{"formula": "NaLaCdO3", "sg": "Imm2", "xc": "r2SCAN meta-GGA", "computed band gap Eg [eV]": 2.6}
{"formula": "α-PbO2-type magnesium fluoride", "xc": "HSE06 hybrid DFT", "computed band gap Eg [eV]": 9.7, "observed": "MgF2 (P42/mnm): band gap 12.4 eV (reflectance)"}
{"formula": "K2HfO3", "sg": "Cmc2_1, orthorhombic", "xc": "HSE06 hybrid DFT", "computed band gap Eg [eV]": 5.3}
{"formula": "Sr2MgUO6", "sg": "P2_1/c, monoclinic", "xc": "HSE06 hybrid DFT", "computed band gap Eg [eV]": 4.0}